First-principles data

When TlCl (space group Pm-3m) is calculated with PET-OMAD, harmonic, on a structure that the potential relaxed and DFT didn't, the ν_TO(Γ) is 51.8 cm-1. In the lab, it shows a zone-centre TO phonon of 63.02 cm⁻¹ (CsCl type).

We ran r²SCAN0 on chalcopyrite CuInTe2 and found that its polycrystalline shear modulus G is 22.8 GPa, its effective isotropic Young modulus Y is 59.3 GPa, its ν_iso is 0.301, its elastic constant C11 is 68.6 GPa, its elastic constant C12 is 40.3 GPa and its elastic constant C13 is 40.2 GPa. When it is measured, the Young's modulus is 64 GPa (chalcopyrite, ultrasound) and the Poisson's ratio is 0.313.

We ran HSE06 on CsCl-type LuPd (space group Pm-3m, #221) and found that its net spin moment is 0.13 μB per atom.

When full-Heusler Ru2TiGe is calculated with MS2, the theoretical minimum direct energy gap is 0.66 eV.

We ran r²SCAN0 on PbO-type FeTe and found that its theoretical minimum direct energy gap is 3.53 eV.

We ran r²SCAN on Rb2In2(Te4O10)(TeO3)2 (space group P-1, #2) and found that its unit-cell parameter a is 5.791 Å, its lattice parameter b is 7.651 Å, its cell length c is 11.206 Å, its unit-cell parameter α is 79.32 deg, its lattice angle β is 89.45 deg and its interaxial angle gamma is 71.09 deg.

We ran r²SCAN+rVV10 on C-type Sc2O3 and found that its elastic constant C33 is 290 GPa, its elastic constant C44 is 93.4 GPa and its elastic constant C66 is 93.4 GPa.

We ran r²SCAN0 on BaPd(IO3)4 (space group P1, #1) and found that its theoretical energy gap is 5.01 eV. Measurements on it find a band gap of 1.97 eV (UV-vis diffuse reflectance).

We ran vdW-DF-cx on hauerite (MnS2) and found that its K_0 is 155 GPa. As measured, it has a bulk modulus of 76 GPa (hauerite, static compression).

When CeSi (space group Pnma, #62) is calculated with vdW-DF3-opt2, the net spin moment is 0.39 μB per atom. Measurements on it find a saturation moment per atom of 0.875 μB (orthorhombic FeB-type, single crystal).

We ran HSEsol on CrC6O6 (space group Pnma, #62) and found that its E_f is -0.69 eV/atom.

When scheelite-type EuWO4 is calculated with revPBE, the average volume per atom is 15.3 Å³/atom.

When sphalerite-type CdSe is calculated with AM05, the K_0 is 49 GPa. In the lab, CdSe (P63mc) shows a bulk modulus of 55 GPa.

We ran LDA on LiYF4 (space group I41/a) and found that its E_f is -4.02 eV/atom.

We ran vdW-DF2 on monoclinic LiBO2 and found that its E_f is -2.67 eV/atom. Experiment gives it a formation enthalpy of -1032.2 kJ/mol (298.15 K).

We ran PBEsol on CdCl2-type CoCl2 (space group R-3m) and found that its E_f is -0.60 eV/atom. In the lab, it shows a formation enthalpy of -312.5 kJ/mol (hexagonal, 298 K).

We ran revPBE+D3 on Ca4GdO(BO3)3 (space group Cm, #8) and found that its Gd spin moment is 6.78 μ_B.

We ran G0W0 from r²SCAN on BaLa2In2Se7 (space group Pbam, #55) (geometry: r2SCAN-rVV10) and found that its theoretical energy gap is 1.88 eV.

When NaCrSi2O6 (space group C2/c, #15) is calculated with PBEsol, the K_0 is 123 GPa. As measured, NaCrSi2O6 (C2/c) has a bulk modulus of 134 GPa (with a fitted pressure derivative of 2.0, by high-pressure x-ray diffraction, on a single crystal).

When mullite-type Bi2Ga4O9 is calculated with vdW-DF2, the polycrystalline shear modulus G is 46.9 GPa, the effective isotropic Young modulus Y is 118 GPa, the ν_iso is 0.259, the elastic constant C11 is 116 GPa, the elastic constant C12 is 59.6 GPa and the elastic constant C13 is 45.4 GPa.

We ran PBEsol on delafossite CuAlO2 (space group R-3m, #166) and found that its average volume per atom is 9.9 Å³/atom. Experiment gives it a volume of 10.04 Å³/atom (diffraction).

We ran r²SCAN on Heusler Pd2ZrSn and found that its average volume per atom is 17.9 Å³/atom.

We ran revPBE on B1 BaO and found that its ν_TO(Γ) is 54.6 cm-1. As measured, it has a zone-centre TO phonon of 132 cm⁻¹ (cubic).

When γ-CuI (space group F-43m) is calculated with BLYP (remark: without LO-TO splitting), the highest optical phonon frequency at Γ is 96 cm-1. Experiment gives it a highest zone-centre phonon of 133.3 cm⁻¹ (zinc blende (gamma), single crystal, 10 K, first-order Raman scattering).

We ran MS2 on rock-salt NbC (space group Fm-3m, #225) and found that its longitudinal wave velocity v_l is 8.83 km s⁻¹, its transverse sound velocity is 5.29 km s⁻¹ and its Debye temperature θ_D is 775 K. Measurements on it find a Debye temperature of 742 K (from elastic constants, per gram-atom basis, average or preferred value).

We ran PBEsol on KPb2Cl5 (space group P21/c) (remark: it relaxed far from the starting structure; the highest of several in any direction) and found that its LO(Γ) frequency is 223 cm-1.

When lacunar spinel GaMo4S8 (space group F-43m, #216) is calculated with r²SCAN, the unit-cell parameter a is 9.794 Å. In the lab, GaMo4S8 (F-43m) shows a = 9.73 Å (single crystal, X-ray diffraction).

When B11 TiAg is calculated with vdW-DF3-opt2, the E_f is -0.07 eV/atom. Experiment gives it a formation enthalpy of -3.199 kJ/mol (powder, direct synthesis calorimetry).

We ran BEEF-vdW on rock-salt EuTe and found that its unit-cell parameter a is 6.658 Å. As measured, it has a = 6.61 Å.

When FeGe(OH)6 (space group P1, #1) is calculated with r²SCAN+rVV10, the average volume per atom is 7.4 Å³/atom.

When V6O13 (space group C2/m, #12) is calculated with revPBE+D3, the K_0 is 170 GPa.

When FePS3 (space group C2/m, #12) is calculated with PBE (remark: the highest polar mode's), the ν_TO(Γ) is 551 cm-1.